{"compound": "Pd6Ag5Zn", "space_group": "P2/m", "method": "r²SCAN", "volume [Å3/atom]": 15.7}
{"compound": "CrH₂O₄V", "space_group": "#12", "system": "temperature: 300", "method": "Boltzmann equation in r²SCAN+rVV10", "remark": "without scattering by spins", "r2SCAN BTE lattice thermal conductivity at 300 K, averaged over x, y and z [W/(m K)]": 52.69, "smallest principal value of the lattice thermal conductivity tensor at 300 K from r²SCAN with van der Waals interactions [W/(m K)]": 26.25, "κ_L anisotropy (max/min) at 300 K from the r²SCAN phonon BTE": 2.57}
{"compound": "CuGaS₄Zn₂(110) surface", "space_group": "#82", "method": "r²SCAN", "remark": "may be polar", "E_surf [J m⁻²]": 0.66}
{"compound": "beta-O₂Te", "space_group": "#61", "method": "HSE", "calculated bandgap [eV]": 3.44, "observed": "optical gap = 3.7 eV (optical absorption)"}